Formula, Symmetry, System, Functional, Remark, Result, experiment
InY5N6, "C2/m, #12", -, PBEsol, -, V/N 14.0 Å^3/atom, -
Sc2Te3, "R-3m, #166", -, PET-OMAD-S (machine-learned potential), doubtful: it includes the strain energy of another functional's geometry, E_f -1.20 eV per atom, -
perovskite SnBaO3, -, -, HSE06@PBE, -, computed smallest direct gap 2.979 eV, "smallest direct gap 3.1 eV (cubic perovskite, single crystal, optical transmission)"
Nb3ZrSi4, "Pmm2, #25", -, LDA, -, ρ_calc 6.361 g/cc; nearest-neighbor distance averaged over all atoms 2.595 angstrom; cell parameter a 3.569 angstrom; lattice parameter b 7.578 angstrom; length of lattice vector c 4.655 angstrom; avg. 1NN shell distance (Nb site) 2.823 angstrom, -
Ca2NF, P-3m1, -, PBE, -, elastic constant C11 137.4 GPa; elastic constant C12 45.51 GPa; elastic constant C13 7.65 GPa; elastic constant C33 151.4 GPa; elastic constant C44 -0.30 GPa, -
Au, "Fm-3m, #225", -, r2SCAN, -, density of states within about 0.2 eV of the Fermi energy 0.272 states/eV per atom; ⟨vF⟩ 14.16 10⁵ m/s, -
Al3InSb4, "Amm2, #38", "+2% strain along [001], no Poisson relaxation", HSE06@PBE, -, computed smallest direct gap 1.166 eV, -
TiO2, "P3_221, #154", +1.5% equibiaxial strain in (0001), GFN1-xTB (tight binding), -, CBM effective mass 2.00 m_0, "unstrained TiO2 (anatase, I41/amd): electron mass 1 m_e (single crystal)"
ZrW2N3, "P3m1, #156", -, r²SCAN+D3(BJ)+SOC, -, density of states within about 0.4 eV of the Fermi energy 0.465 states/eV per atom, -
SiSn, "Pmma, #51", -, PBEsol, -, V/N 21.4 Å^3/atom, -
Hg2CdMg2Se5, "I-4m2, #119", -, MACE-MPA-0 (machine-learned potential), -, Voigt–Reuss–Hill shear modulus 14.42 GPa; Hill Young's modulus EH 38.64 GPa; elastic constant C11 64.30 GPa; elastic constant C12 22.17 GPa; elastic constant C13 35.12 GPa; elastic constant C33 49.42 GPa, -
BiGaFe3Cr3, "Pm, #6", -, PBEsol, -, E_f 0.30 eV per atom, -
1T-HfS2, P-3m1, "+2.4% biaxial strain in the (0001) plane, other dimensions held", HSE06@PBE, -, computed bandgap energy 1.97 eV, unstrained HfS2 (P-3m1): band gap 2.0 eV (indirect)
CdZnSeTe, P3m1, -, MACE-MPA-0 (machine-learned potential), without LO-TO splitting, ω_max(Γ) 182 cm^-1, -
GaAlCs2S4, "C2, #5", -1.2% equibiaxial strain in (001), HSE06@PBE, -, computed bandgap energy 4.35 eV, -
VTaO5, "P2_1/m, #11", -1.2% equibiaxial strain in (001), PBEsol, -, ΔE vs. the undeformed cell 3.068 meV atom⁻¹; direction-averaged in-plane stress σip (positive for tension) -3.224 GPa, -